With HSE, we obtain for K2SrZn2Se4 in #12 a volume of 29 Å³ per atom.
With GGA-PBEsol, we obtain for Ba5S4Te in #87 a volume of 34 Å³ per atom.
Calculations on Cs2IBr3F2 in #107 with HSE yield a volume of 36 Å³ per atom.
With HSE, we obtain for Ge5Sb3 in #221 a volume of 23 Å³ per atom.
Calculations on RbLiCdS2 in F222 with r²SCAN yield a volume of 24 Å³ per atom.
With GGA-PBEsol, we obtain for FeCo2Pt3Ni2 in P4mm a volume of 12 Å³ per atom.
Calculations on Cu3AgCd2Ge2Se4Te4 in #1 with HSE yield a volume of 27 Å³ per atom.
Calculations on La2Pd2Au3 in #12 with r²SCAN yield a volume of 22 Å³ per atom.
With GGA-PBEsol, we obtain for CuHg2GaS4 in I-42m a volume of 22 Å³ per atom.
With r²SCAN, we obtain for Zr3Ti2Al3 in C2 a volume of 19 Å³ per atom.
Calculations on Hf2ZrTiPt4S16 in C2/m with PET-OMat-S+D3(BJ) (machine-learned potential) yield a volume of 20 Å³ per atom.
With r²SCAN, we obtain for In2Al5GaP6Sb2 in #6 a volume of 24 Å³ per atom.
Calculations on ScSbO4 in P21/c with r²SCAN yield a volume of 12 Å³ per atom.
Measurements on Li2NiO2 (Immm) find a volume of 9.39 Å³/atom (diffraction). Calculations on Li2NiO2 in P-3m1 with N12 yield a volume of 8 Å³ per atom.
With r²SCAN, we obtain for AgScO2 in #12 a volume of 14 Å³ per atom.
Calculations on Ba4AsSe2 in #63 with r²SCAN yield a volume of 39 Å³ per atom.
With AM05, we obtain for Zr2VCo3 in R-3m a volume of 14 Å³ per atom.
With GGA-PBEsol, we obtain for Sc2ZrAl6 in #191 a volume of 18 Å³ per atom.
Calculations on Hg2ZnSeTe2 in #8 with PET-OMat-S+D3(BJ) (machine-learned potential) yield a volume of 31 Å³ per atom.
With GGA-PBEsol, we obtain for Sc6TeO12 in #148 a volume of 11 Å³ per atom.
With r²SCAN, we obtain for TiZrCoSi2 in #22 a volume of 15 Å³ per atom.
Calculations on La2NiGa6 in #225 with GGA-PBEsol yield a volume of 19 Å³ per atom.
Calculations on SnZrPtSTe4Se in #8 with GGA-PBEsol yield a volume of 26 Å³ per atom.
When SrCaSn (Pnma) is measured, the volume is 35.12 Å³/atom (diffraction). With PET-MAD-S 1.6 (machine-learned potential), we obtain for SrCaSn in #62 a volume of 35 Å³ per atom.
With PET-OMat-S+D3(BJ) (machine-learned potential), we obtain for SnS2 in #227 a volume of 23 Å³ per atom.
Calculations on Mg2Cd3STe4 in #44 with r²SCAN yield a volume of 32 Å³ per atom.
Calculations on Cs2TaI6 in #225 with DFT-LDA yield a volume of 38 Å³ per atom.
Calculations on Ba2AuO2I in R-3m with r²SCAN yield a volume of 29 Å³ per atom.
With r²SCAN, we obtain for Sc2ZrAlSi in #123 a volume of 24 Å³ per atom.
With GGA-PBEsol, we obtain for WAs2 in Cmc21 a volume of 17 Å³ per atom.
Calculations on RaI2Br2 in #1 with r²SCAN yield a volume of 41 Å³ per atom.
With GGA-PBEsol, we obtain for Ba2RhNi2 in #166 a volume of 28 Å³ per atom.